First-principles data

HfVC (hafnium vanadium carbide) (space group Fmmm, #69)
functional: PET-OMat-S (machine-learned potential)
mean atomic volume: 12 A^3/atom

Hf5TiS6 (hafnium titanium sulfide) (space group P-62m, #189), biaxially strained by +1% in the (0001) plane
functional: DFT (r2SCAN)
wavenumber of the lowest-lying optical phonon at the Brillouin zone centre (negative if imaginary): 123.9 1/cm

Cd4SSe3 (space group R-3m)
functional: mTASK
calculated minimum direct energy gap: 0.720 eV

KLiMgS2 (space group I-4m2)
functional: DFT (PBEsol)
enthalpy of formation: -1.4 eV per atom

SnPbW2S8 (tin lead tungsten sulfide) (space group P1, #1)
functional: rVV10
average distance between Pb and its 6 nearest neighbours: 2.887 Å

wurtzite CdO (space group P63mc), +2% uniaxial strain along [1-100]
functional: SOGGA
remark: without LO-TO splitting
highest optical phonon frequency at Γ: 417 1/cm
measured: unstrained CdO (rocksalt, Fm-3m): highest zone-centre phonon = 262 cm⁻¹ (infrared measurements)

CuGaSnTe4 (copper gallium tin telluride) (space group I-4, #82)
functional: DFT (r2SCAN)
hole eff. mass (directional harmonic avg.): 0.259 m₀

intermetallic Ni4Zn3Al (space group I4/mmm, #139)
functional: DFT (PBEsol)
remark: without LO-TO splitting
highest optical phonon frequency at Γ: 335 1/cm

Na2YInO4 (sodium yttrium indium oxide) (space group P2/m, #10), at the lattice parameters of Na2YBiO4
functional: r²SCANh
calculated minimum direct energy gap: 3.541 eV

ZnCd2C3N6 (space group C2/m)
functional: DFT (PBEsol)
static k value: 14

B19 TiAu martensite, biaxially strained by +1.5% in the (001) plane
functional: r²SCAN+rVV10
mean carrier speed at the Fermi energy: 3.649 10⁵ m/s
spin polarisation in the vicinity of the Fermi level: 9.85 %
largest single-site spin moment (m_max): 0.989 μB
E_strain: 5.355 meV/atom
direction-averaged in-plane stress σ_ip (positive for tension): 3.225 GPa
measured: unstrained TiAu (orthorhombic Pmma): ordered moment = 0.15 μB (for Ti, neutron diffraction)

Au2GeSSe2 (space group Cmc2_1, #36)
functional: hybrid DFT (HSE06)
remark: doubtful: it relaxed to a cell whose proportions differ from the given one's by over 8%
calculated energy band gap: 2.1 eV

intermetallic AuAgIn (space group P4/nmm, #129)
functional: DFT (r2SCAN)
lattice parameter along the a axis: 3.636 Å
lattice parameter c: 8.748 Å
density ρ: 12.05 g/cc
mean distance to the closest neighbouring atom: 2.902 Å

intermetallic Mg4NiGa (space group I422, #97)
functional: AM05
electronic density of states near the Fermi level (within about 0.2 eV): 0.384 states/eV per atom

Be3Zn2Te5 (space group R3m)
functional: r²SCAN+rVV10
calculated energy band gap: 2.0 eV

BaPd2Sb (barium palladium antimonide) (space group R-3m, #166)
functional: revTPSS
electronic density of states near the Fermi level (within about 0.2 eV): 0.502 states/eV per atom
mean carrier speed at the Fermi energy: 5.276 10⁵ m/s

chalcopyrite ZnSnP2 (space group I-42d, #122), under 3 GPa
functional: PBEsol on HSE06 bands + spin-orbit coupling
remark: doubtful
direction-averaged μ_e at 300 K: 233.3 cm²/Vs
basal-plane electron mobility at 300 K: 208.9 cm²/Vs
electron mobility μ_e in the c direction at 300 K: 281.9 cm²/Vs
p-type carrier mobility at 300 K (orientational average): 291.5 cm²/Vs
basal-plane hole mobility at 300 K: 299.8 cm²/Vs
hole mobility along the c axis at 300 K: 274.8 cm²/Vs
measured: ZnSnP2 (I-42d) at ambient pressure: hole mobility = 55 cm²/(V s) (295 K); ZnSnP2 (chalcopyrite, I-42d) at ambient pressure: hole mobility = 55 cm²/(V s)

YScV2O8 (space group I-4), +1.5% biaxial strain in the (001) plane, other dimensions held
functional: DFT (PBEsol)
E_strain: 5.939 meV/atom
direction-averaged in-plane stress σ_ip (positive for tension): 5.563 GPa

Li3UO4 (lithium uranium oxide) (space group I4/mmm, #139)
functional: HISS
magnetic moment per atom: 0.1 μB/atom

MoAl (space group P63/mmc)
functional: SCAN
calculated energy band gap: 0.0 eV

CuSbS (space group Pmn2_1, #31)
functional: DFT (r2SCAN)
density ρ: 6.123 g/cc
mean distance to the closest neighbouring atom: 2.431 Å
lattice parameter along the a axis: 3.659 Å
lattice constant b: 5.198 Å
lattice parameter c: 6.199 Å
average distance from the Cu site to its 6 nearest neighbors: 2.561 Å

Sc2PBi (space group P6_3/mmc, #194), under 1.5 GPa
functional: MACE-MPA-0 (machine-learned potential)
mean atomic volume: 22 A^3/atom

K3SbTe4 (space group I-43m, #217)
functional: hybrid DFT (HSE06)
calculated minimum direct energy gap: 0.947 eV

InGa4As5 (space group I-4m2), on the lattice of InGa4P5
functional: DFT (PBEsol)
remark: doubtful
average high-frequency dielectric constant: 12.34
directionally averaged long-wavelength refractive index: 3.512

CaRhCl6 (calcium rhodium chloride) (space group R-3m, #166)
functional: SevenNet-l3i5 (machine-learned potential)
remark: doubtful: it relaxed to a cell whose proportions differ from the given one's by over 8%
enthalpy of formation: -1.2 eV per atom

CsLiSe (cesium lithium selenide) (space group P4/nmm, #129)
functional: DFT (PBEsol)
largest normal-mode wavenumber at the simulation cell's Brillouin-zone center: 347.5 1/cm

intermetallic In8SnPb (space group C2/m, #12)
functional: DFT (r2SCAN)
remark: without LO-TO splitting
highest optical phonon frequency at Γ: 107 1/cm

ZnCd4S2Se3 (space group R3m, #160)
functional: DFT (PBEsol)
hole eff. mass (directional harmonic avg.): 0.201 m₀

Pb2LaTaO6 (lead lanthanum tantalum oxide) (space group R-3, #148)
functional: SevenNet-0 (machine-learned potential)
mean atomic volume: 16 A^3/atom

IrTaO4 (iridium tantalum oxide) (space group I4_1md, #109)
functional: DFT (PBEsol)
single-crystal elastic constant C13: 210.2 GPa
single-crystal elastic constant C33: 368.3 GPa
single-crystal elastic constant C44: 84.80 GPa
VRH Poisson's ratio: 0.351
longitudinal wave velocity of the polycrystalline aggregate: 5.983 km/s
S-wave velocity of the polycrystalline material: 2.868 km/s

Al2SnSi3O11 (space group P1)
functional: SCAN+rVV10
calculated energy band gap: 2.9 eV

CaAg4P2 (space group Cmmm), at 5 GPa
functional: DFT (LDA)
calculated energy band gap: 0.0 eV